Computed values

Sr₃HgSb₂O₉ (space group P3̄m1) | DFT-r2SCAN | formation energy: -2.10 eV/atom
LiZrRhSn (space group F-43m) | DFT (LDA) | elastic constant C44: 98.60 GPa | Poisson's ratio (Hill average): 0.282 | longitudinal speed of sound in a polycrystal: 5.443 km/s | transverse speed of sound in a polycrystal: 2.998 km/s | elastic Debye temperature: 395.2 K
MnPtSe₄ (space group C2/m) | PBEsol+SOC | net magnetic moment: 0.48 μB/atom
TaSi₅Ge₆ (space group C222) | GFN1-xTB (tight binding) (remark: without LO-TO splitting) | highest zone-center phonon frequency: 331 cm-1
Lu₄FeCd₃ (space group P4/mmm) | DFT-PBEsol | formation energy: -0.22 eV/atom
Cd₃ZnS₂Te₂ (space group R3m), -0.5% biaxial strain in the (0001) plane | HISS+SOC | theoretical smallest direct gap: 0.941 eV
double perovskite La₂FeCoO₆ (space group R3̄) | DFT-HSE06 | net magnetic moment: 0.50 μB/atom
Ti3Ga (space group I4/mmm) | DFT (LDA) (remark: doubtful: it includes the strain energy of another functional's geometry) | formation energy: -0.36 eV/atom
HfTiTe4 (space group P2/c) | HSE06+D3(BJ) | theoretical band gap: 0.00 eV
VMoN₂ (space group Pmm2) | r²SCAN+rVV10 | density of states within about 0.2 eV of the Fermi level: 0.479 states/eV per atom | mean Fermi velocity: 3.915 10⁵ m/s
ZnGaAlS₄ (space group I4̄), -2.4% biaxial strain in the (001) plane | DFT-r2SCAN | strain normal to the (001) plane: 2.288 %
MgCdZn4Se6 (space group P3m1), -0.75% uniaxial strain along [1-100] | PET-OMat-S+D3(BJ) (machine-learned potential) | energy relative to the unstrained cell: 0.259 meV/atom | uniaxial stress, positive in tension: -0.456 GPa
antimony selenide iodide (SbSeI) (space group Pnma), +2.25% biaxial strain in the (001) plane, other dimensions held | PET-MAD-S 1.6+D3(BJ) (machine-learned potential) | energy relative to the unstrained cell: 4.701 meV/atom | mean in-plane stress, positive in tension: 0.979 GPa
C₁₆H₁₀O₄S₁₀ (space group P1̄), at 1 GPa | HSE06+D3(BJ) (remark: doubtful: the cell isn't fully relaxed) | volume: 12.3 Å³/atom; vs expt.: C16H10O4S10 (P-1) at ambient pressure: volume = 13.41 Å³/atom (110 K, diffraction)
Co₄Cu₃ (space group I4/mmm), -2% uniaxial strain along [100] | MACE-MPA-0 (machine-learned potential) | volume: 11.3 Å³/atom
Li₄TeO₅ (space group I4/m) | DFT-r2SCAN | formation energy: -1.89 eV/atom